DFT results

- cesium silver bismuth bromide double perovskite: DFT (PBEsol) V/N 35.0 Å³ per atom
- rock-salt cadmium telluride: r2SCAN meta-GGA V/N 28.2 Å³ per atom; vs expt.: CdTe (F-43m): volume 34.01 Å³/atom (diffraction)
- chromium vanadate in Cmmm, -1% [001] uniaxial strain: DFT (PBE) V/N 9.8 Å³ per atom; vs expt.: unstrained CrVO4 (Cmcm): volume 11.38 Å³/atom (diffraction)
- Mg2ZnO3 in C2/m, +0.75% (001) biaxial strain: MACE-MPA-0 (machine-learned potential) V/N 9.9 Å³ per atom